First-principles data

Compound  Space group  System  measured  Functional  Remark  Result
intermetallic AuCuSn<sub>8</sub>  #21  -  -  PET-OMat-S (machine-learned potential)  -  volume 25.6 Å³ per atom
ordered GaTe<sub>0.75</sub>Se<sub>0.25</sub>  #156  +1.5% biaxial strain parallel to (0001)  -  PBE+D3(BJ)  -  out-of-plane strain normal to (0001) -0.922 %
ordered MgSn<sub>0.5</sub>Ge<sub>0.5</sub>N<sub>2</sub>  #7  -  -  PBEsol+D3  -  effective mass of electrons 0.19 mₑ
ZnGeN<sub>2</sub>  #166  -  -  PBEsol  -  Debye characteristic temperature from elastic data 585.6 K
Ga<sub>3</sub>B<sub>2</sub>NP<sub>4</sub>  #160  -  -  r2SCAN  -  volume 15.0 Å³ per atom
strontium lanthanum tin oxide SrLa<sub>2</sub>SnO<sub>6</sub>  #14  under an applied pressure of 1.5 GPa  -  PBEsol  -  effective mass of electrons 0.51 mₑ
Ni2GeSi  P21/m  -  -  WC  doubtful: it includes the strain energy of another functional's geometry  E<sub>form</sub> -0.44 eV/atom
lead mercury selenide Pb<sub>2</sub>HgSe<sub>3</sub>  #164  -  -  PET-MAD-S 1.6 (machine-learned potential)  -  E<sub>form</sub> -0.49 eV/atom
Al<sub>2</sub>Ga<sub>4</sub>P<sub>3</sub>As<sub>3</sub>  #156  fixed In<sub>4</sub>Al<sub>2</sub>P<sub>3</sub>As<sub>3</sub> cell  -  SevenNet-l3i5 (machine-learned potential)  -  bulk modulus K 31 GPa
SnSi<sub>5</sub>C<sub>6</sub>  #156  under an applied pressure of 1.5 GPa  -  PW91  -  effective mass of electrons 0.42 mₑ
magnesium manganese chloride MgMnCl<sub>4</sub>  -  two-dimensional structure  -  PW91  doubtful: it includes the strain energy of another functional's geometry  E<sub>form</sub> -1.54 eV/atom
cinnabar HgTe  -  -  HgTe (coloradoite, F-43m): density = 8.07 g/cm³ (natural mineral)  PBEsol  -  D<sub>calc</sub> 9.096 g cm⁻³; average nearest-neighbor distance ⟨d<sub>NN</sub>⟩ 2.743 angstrom; cell parameter a 4.518 angstrom; average nearest-neighbor distance at the 4-coordinate Hg site 2.918 angstrom
antifluorite Na<sub>2</sub>S  #225  -  a = 6.539 Å (antifluorite), density = 1.856 g/cm³ (cubic, 287 K)  PBE  -  cell parameter a 6.561 angstrom; D<sub>calc</sub> 1.835 g cm⁻³; average nearest-neighbor distance ⟨d<sub>NN</sub>⟩ 2.841 angstrom; shortest Na nearest-neighbour distance 2.841 angstrom; longest Na–neighbour distance in the first coordination sphere 2.841 angstrom
ordered In<sub>0.25</sub>Ga<sub>0.25</sub>Al<sub>0.5</sub>N  #6  -1% biaxial strain parallel to (001)  -  HSE06@PBE  -  calculated band-gap energy 2.75 eV
Zn3SSeTe  No. 156  +1.5% biaxial strain in the (0001) plane  -  GLLB-SC  -  harmonic average of the effective mass of holes over crystal directions 0.263 mₑ
PbGeSi14  P-4m2  -  -  GFN1-xTB (tight binding)  without LO-TO splitting  ω<sub>max</sub>(Γ) 437 cm⁻¹
C  #227  -0.5% biaxial strain parallel to (001)  -  LCBOP (force field)  -  strain energy E<sub>s</sub> 1.039 meV/atom; average in-plane stress (tensile positive) -5.906 GPa
gadolinium tantalum oxide GdTa<sub>3</sub>O<sub>9</sub>  #11  -  -  PBE+U  -  E<sub>form</sub> -3.52 eV/atom
S  #152  -  S (octahedral (orthorhombic), Fddd): density = 2.07 g/cm³ (273 K)  PBE+D3(BJ)  -  D<sub>calc</sub> 2.268 g cm⁻³; average nearest-neighbor distance ⟨d<sub>NN</sub>⟩ 2.087 angstrom; c 4.431 angstrom; average nearest-neighbor distance at the 2-coordinate S site 2.087 angstrom
tetragonal perovskite TiPbO<sub>3</sub>  -  +3% [110] uniaxial strain  -  PBEsol0  -  calculated band-gap energy 3.67 eV
silver gallium telluride AgGaTe<sub>2</sub>  #122  -  volume = 29.51 Å³/atom (diffraction)  PBE  -  volume 31.7 Å³ per atom
Fe3Co5B4  Amm2  -  -  PET-OMat-S (machine-learned potential)  without LO-TO splitting  ω<sub>max</sub>(Γ) 539 cm⁻¹
intermetallic Ag<sub>5</sub>Hg  #156  -  -  PET-OMAD-S (machine-learned potential)  -  E<sub>form</sub> 0.02 eV/atom
lanthanum scandium oxide La<sub>3</sub>ScO<sub>6</sub>  #148  -0.5% biaxial strain parallel to (11-20)  -  PET-OMAD-S (machine-learned potential)  -  strain energy E<sub>s</sub> 0.322 meV/atom; average in-plane stress (tensile positive) -0.669 GPa